Calculated properties

- 1T-TiSe2, +2% isotropic strain within the (0001) plane: r2SCAN+D3(BJ) (remark: without LO-TO splitting) highest-frequency Γ mode without LO–TO splitting 297 1/cm
- ordered GaP0.25As0.75 [Amm2]: GW (G₀W₀@PBE) calculated E_g 1.53 eV [experimental value: GaP0.25As0.75 (alloy, F-43m): band gap = 1.72 eV (film, photoluminescence)]
- Gd3Pt5Pd2As4 [C2/m]: PBE+U ΔE_f -0.88 eV atom⁻¹
- TaVO5 [Pmn21], +1.6% isotropic strain within the (010) plane: r2SCAN+D3(BJ) atomic volume 13.1 Å^3/atom [experimental value: unstrained TaVO5 (Pnma): volume = 16.19 Å³/atom (diffraction)]